First-principles data

When Mo2Zr Laves phase (-1.2% isotropic strain within the (001) plane) is calculated with DFT (PBEsol), the volume per atom is 17.6 Å³ per atom. Experimentally, unstrained Mo2Zr (Fd-3m) has a volume of 18.20 Å³/atom (diffraction).
We ran DFT-LDA on BiTlS2 in R-3m (pressure: 4 GPa) and found that its volume per atom is 23.6 Å³ per atom. Experiment gives BiTlS2 (R-3m) at ambient pressure a volume of 26.59 Å³/atom (295 K, diffraction).
We ran DFT-LDA on AlAg2Sc in Fm-3m and found that its volume per atom is 16.7 Å³ per atom. In the lab, it shows a volume of 17.68 Å³/atom (diffraction).
When B2 CuSc is calculated with DFT (PBEsol), the volume per atom is 16.6 Å³ per atom. As measured, it has a volume of 17.26 Å³/atom (diffraction).
When ordered AlSb0.75P0.25 in P-43m is calculated with DFT (PBE), the volume per atom is 27.5 Å³ per atom.
When W in Im-3m is calculated with DFT-LDA, the volume per atom is 15.4 Å³ per atom. In experiments on W (Im-3m), the volume is 15.85 Å³/atom (diffraction).
When orthorhombic SiS2 is calculated with PBE+D3(BJ), the volume per atom is 23.6 Å³ per atom. In the lab, it shows a volume of 24.96 Å³/atom (diffraction).
We ran DFT (PBEsol) on WTaC in P3m1 and found that its volume per atom is 12.9 Å³ per atom.
When AlTi3C in Pm-3m is calculated with r2SCAN meta-GGA, the volume per atom is 14.5 Å³ per atom.
We ran PET-MAD-S 1.6+D3(BJ) (machine-learned potential) on GaInScN3 in P3m1 (+1.5% isotropic strain within the (0001) plane) and found that its volume per atom is 11.2 Å³ per atom.
When AlSrGe in P-6m2 is calculated with DFT (PBE), the volume per atom is 25.9 Å³ per atom.
When TiZr2N3 in I4/mmm is calculated with DFT (PBEsol), the volume per atom is 11.1 Å³ per atom.
When Heusler ZrNi2Ga in Fm-3m is calculated with SCAN, the volume per atom is 13.8 Å³ per atom. In the lab, ZrNi2Ga (Fm-3m) shows a volume of 14.21 Å³/atom (diffraction).
When MoTi in Cmme is calculated with r2SCAN meta-GGA, the volume per atom is 16.3 Å³ per atom.
We ran DFT (PBEsol) on B1 YSb and found that its volume per atom is 28.6 Å³ per atom. Measurements on YSb (Fm-3m) find a volume of 29.28 Å³/atom (diffraction).
When Al5RuW2 in P4/mmm is calculated with DFT (PBE), the volume per atom is 15.2 Å³ per atom.
We ran PET-OMAD-S (machine-learned potential) on Cu3Au-type SnPt3 (pressure: 6 GPa) and found that its volume per atom is 15.6 Å³ per atom. As measured, SnPt3 (Pm-3m) at ambient pressure has a volume of 16.00 Å³/atom (diffraction).
We ran PET-OMAD-S (machine-learned potential) on Heusler ScPd2Al in Fm-3m and found that its volume per atom is 15.7 Å³ per atom.
We ran r2SCAN meta-GGA on Cs2AgSbCl6 double perovskite in Fm-3m (at 6 GPa) and found that its volume per atom is 26.6 Å³ per atom. Measurements on Cs2AgSbCl6 (Fm-3m) at ambient pressure find a volume of 30.32 Å³/atom (213 K, diffraction).
We ran PBEsol+D3(BJ) on LiNa2 in I4/mcm and found that its volume per atom is 28.7 Å³ per atom.
We ran DFT (PBE) on Sn2SrSi2 in P-3m1 and found that its volume per atom is 27.3 Å³ per atom.
When AlAg in I41/amd is calculated with DFT (PBE), the volume per atom is 17.1 Å³ per atom. In the lab, AlAg (R-3m) shows a volume of 17.18 Å³/atom (diffraction).
When Al2Mo in P6/mmm is calculated with DFT (PBEsol), the volume per atom is 14.9 Å³ per atom.
We ran DFT (PBEsol) on InSc2N3 in Immm and found that its volume per atom is 11.6 Å³ per atom.